Within DFT (r2SCAN), the (111) surface of LaN2 in C2/c (remark: on (111), next to La and N) is found to have a DFT-r2SCAN reaction barrier for H<sub>2</sub> dissociation starting from the free molecule and clean surface of 0.31 eV, a ΔE‡_diss(H<sub>2</sub>*, r²SCAN) of 0.44 eV, a r2SCAN transition-state energy for H<sub>2</sub> dissociation of 0.31 eV and a r2SCAN dissociative adsorption energy of H<sub>2</sub> (adjacent fragments) of -0.07 eV.
orthorhombic Ca<sub>3</sub>NSb(011) surface in No. 63 was studied in DFT (r2SCAN), where its surface energy σ equals 0.63 J/m^2.
Within DFT (r2SCAN), monoclinic Cu<sub>5</sub>Nb<sub>4</sub>O<sub>12</sub> in No. 12 is found to have a G-modulus of 31 GPa and a Young modulus of 86 GPa.
Within DFT (r2SCAN), monoclinic AlNbO<sub>4</sub> in No. 12 is found to have a G-modulus of 82 GPa and a Young modulus of 216 GPa.
Within hybrid DFT (HSE06), hexagonal AsDyOZn in No. 186 is found to have a density of 7.47 g/cm3 and an energy relative to competing phases of 128 meV atom⁻¹.
triclinic AuCl<sub>31</sub>Re<sub>8</sub>Se<sub>8</sub>Te<sub>8</sub> in No. 1 was studied in HSE06+D3, where its calculated electronic band gap E<sub>g</sub> with SOC included equals 2.63 eV, its density equals 5.01 g/cm3 and its energy relative to competing phases equals 19 meV atom⁻¹.
hexagonal B<sub>2</sub>O<sub>3</sub> in No. 174 (spin-paired calculation) was studied in DFT (r2SCAN), where its atomic volume equals 13.6 Å³ per atom. In experiments on B2O3 (P3121), the volume is 9.05 Å³/atom (diffraction).
Within r2SCAN+rVV10, wurtzite InSb is found to have a K<sub>0</sub> of 46 GPa. Experimentally, InSb (zincblende, F-43m) has a bulk modulus of 47.4 GPa.